| formula | space group | system | method | remark | result | experiment |
|---|---|---|---|---|---|---|
| BN | Fmm2 | +1.5% biaxial strain in the (010) plane, other dimensions held | DFT-LDA | without LO-TO splitting | highest phonon wavenumber at q = 0 (without LO–TO splitting) 1313 cm-1 | unstrained BN (hexagonal, AA' stacking, P63/mmc): highest zone-centre phonon = 1367 cm⁻¹ (infrared spectroscopy) |
| Ti2MoPt | Fm-3m | - | PET-OMat-S (machine-learned potential) | - | heat of formation -0.64 eV per atom | - |